r²SCAN gives ZrSiO4 (I41/amd) (-3% uniaxial strain along [110]) a computed band gap of 5.24 eV. Measurements on unstrained ZrSiO4 (I41/amd) find a band gap of 7.1 eV (estimate from synchrotron-excited luminescence spectra).
r2SCAN+rVV10 predicts that B1 lead monosulfide has a volume per atom of 26.1 A^3/atom. Experiment gives it a volume of 25.98 Å³/atom (200 K, diffraction).
r²SCAN predicts that Ti7NiSi8 (No. 6) (+2.4% biaxial strain in the (001) plane) has a volume per atom of 14.8 A^3/atom.
DFT-LDA gives ZrTi3Se8 (No. 115) a mean density of states in a window of roughly ±0.4 eV centred on EF of 0.450 states/eV per atom.